Computed values

When hexagonal GaTe [P6_3/mmc] (+1.8% shear strain between [11-20] and [1-100]) is calculated with r2SCAN+D3(BJ), the computed Eg is 0.49 eV. Experimentally, GaTe (P63/mmc) has a smallest direct gap of 1.45 eV (film, optical transmission).
We ran HSE on Al2VTi2 [Amm2] (remark: doubtful: it includes the strain energy of another functional's geometry) and found that its enthalpy of formation is -0.29 eV atom⁻¹.
When Bi2O3 [R3m] is calculated with LDA, the volume is 17.7 Å3/atom. As measured, Bi2O3 (P-421c) has a volume of 16.91 Å³/atom (diffraction).
We ran r²SCAN on zinc-blende AlAs (+1% biaxial strain in the (111) plane) and found that its strain energy Es is 2.420 meV/atom and its direction-averaged in-plane stress σip (positive for tension) is 1.669 GPa.
When CrMoV2 [F-43m] (-1.5% biaxial strain in the (001) plane) is calculated with r²SCAN, the volume is 13.0 Å3/atom.
When WC-type ZrS (-2% biaxial strain in the (10-10) plane) is calculated with r2SCAN+SOC, the volume is 17.5 Å3/atom. In experiments on unstrained ZrS (P4/nmm), the volume is 19.88 Å³/atom (diffraction).
When ThHf2O3I6 [Cm] is calculated with r2SCAN+D3(BJ), the hole effective mass mh* harmonically averaged over directions is 0.435 mₑ, the highest Γ-point phonon frequency of the simulation cell is 470.9 cm⁻¹ and the ΔE_mix vs. R3m ThOI2 and R3m HfOI2 is 18.20 meV/atom.
When PdKCsH2 [R3m] is calculated with GGA-PBEsol, the elastic constant C13 is 7.96 GPa, the elastic constant C33 is 25.93 GPa, the elastic constant C44 is 4.83 GPa, the polycrystalline Poisson's ratio ν (Hill average) is 0.348, the vL (polycrystal) is 2.432 km/s and the polycrystalline transverse sound velocity is 1.175 km/s.
When Al5C3N [P6_3mc] (-1.5% biaxial strain in the (10-10) plane) is calculated with evGW0@r2SCAN, the computed Eg is 1.50 eV. Experiment gives unstrained Al5C3N (alloy, P63/mmc) a band gap of 2.2 eV.
We ran r2SCAN+SOC on ZnPt2Sc [I4/mmm] and found that its mean density of states in a window of roughly ±0.2 eV centred on EF is 0.294 states/eV per atom and its average vF is 7.155 10⁵ m/s.
When Cd2MgS2Se [I-4m2] (+1.6% biaxial strain in the (001) plane) is calculated with HSE, the computed direct band gap is 2.412 eV.
We ran r²SCAN on SnZnCu2S2Te2 [Fmm2] (at 4 GPa) and found that its frequency of the lowest Γ-point optical mode (negative values denote imaginary frequencies) is 48.15 cm⁻¹.
When SnNi3Ca2 [R-3m] is calculated with vdW-DF3-opt1, the computed Eg is 0.00 eV.
When In3CoBa [Pm-3m] (on the lattice of BaRuIn3) is calculated with r²SCAN, the mean nearest-neighbour (NN) spacing is 2.807 Å and the average nearest-neighbor distance at the 6-coordinate Co site is 2.593 Å.
We ran GGA-PBEsol on AgSrP [P6_3/mmc] and found that its frequency of the lowest Γ-point optical mode (negative values denote imaginary frequencies) is 78.70 cm⁻¹, its lattice thermal conductivity (κxx + κyy + κzz)/3 at 300 K is 4.247 W m-1 K-1, its basal-plane (⊥ c) lattice thermal conductivity at T = 300 K is 4.686 W m-1 K-1, its lattice thermal conductivity κL along c at 300 K is 3.370 W m-1 K-1 and its orientation-averaged phonon thermal conductivity at 300 K for isotopically pure material is 4.291 W m-1 K-1.
When Mg4SSe2Te [P-4m2] (-0.8% uniaxial strain along [110]) is calculated with GGA-PBEsol, the computed direct band gap is 2.029 eV.
When CuAu-type GaCuS2 is calculated with r2SCAN+D3(BJ), the hole effective mass mh* harmonically averaged over directions is 0.446 mₑ. When GaCuS2 (chalcopyrite, I-42d) is measured, the hole mass is 0.69 m_e.
We ran GGA-PBEsol on Al4As3Sb [P-4m2] (remark: doubtful) and found that its direction-averaged optical dielectric constant is 10.28, its lattice thermal conductivity (κxx + κyy + κzz)/3 at 300 K is 33.97 W m-1 K-1, its basal-plane (⊥ c) lattice thermal conductivity at T = 300 K is 38.04 W m-1 K-1, its lattice thermal conductivity κL along c at 300 K is 25.84 W m-1 K-1, its orientation-averaged phonon thermal conductivity at 300 K for isotopically pure material is 34.29 W m-1 K-1 and its static refractive index n(0) averaged over directions is 3.205.
When AsSO3F [P2_1/m] is calculated with GGA-PBEsol, the enthalpy of formation is -1.32 eV atom⁻¹.
When Hf2N2Se [Immm] is calculated with GGA-PBEsol, the computed Eg is 1.84 eV.
We ran LDA on half-Heusler PdScSb [F-43m] (+1.5% biaxial strain in the (001) plane, other dimensions held) and found that its computed direct band gap is 1.183 eV.
When Ge13C [I-4m2] (+1% biaxial strain in the (001) plane) is calculated with GGA-PBEsol (remark: without LO-TO splitting), the highest phonon wavenumber at q = 0 (without LO–TO splitting) is 430 cm⁻¹.
When Bi2Mg2Sr [I4/mmm] is calculated with SevenNet-l3i5+D3(BJ) (machine-learned potential), the frequency of the lowest Γ-point optical mode (negative values denote imaginary frequencies) is 34.47 cm⁻¹.
We ran MACE-MPA-0 (machine-learned potential) on AlCuAu [P3m1] and found that its enthalpy of formation is -0.17 eV atom⁻¹.
When Ru2MoW [Pmmm] (on the lattice of WMoPt2) is calculated with optPBE-vdW, the mean density of states in a window of roughly ±0.2 eV centred on EF is 1.290 states/eV per atom and the average vF is 4.151 10⁵ m/s.
When KAlS2 [C2] is calculated with r²SCAN, the a-axis lattice constant is 12.13 Å, the lattice parameter b is 7.031 Å, the c is 5.827 Å, the calculated density is 1.782 g/cm³, the mean nearest-neighbour (NN) spacing is 2.473 Å and the conventional unit-cell parameter β is 102.5 deg.
We ran GGA-PBEsol on ZrScBa2O6 [Fm-3m] and found that its volume is 14.5 Å3/atom.
When ZrNb3Pd4Ga4 [Cm] is calculated with SG4 (remark: doubtful: it includes the strain energy of another functional's geometry), the enthalpy of formation is -0.54 eV atom⁻¹.
When NbTaHf2Ge2 [P-4m2] is calculated with r²SCAN, the enthalpy of formation is -0.65 eV atom⁻¹.
We ran WC on Al5Ni [I4/mcm] and found that its mean density of states in a window of roughly ±0.4 eV centred on EF is 0.283 states/eV per atom.
We ran r2SCAN+D3(BJ) on CaCdAsCl [R-3m] and found that its computed Eg is 1.54 eV.
We ran r2SCAN+SOC on CsTlCu2Br4 [I222] and found that its hole effective mass mh* harmonically averaged over directions is 2.674 mₑ.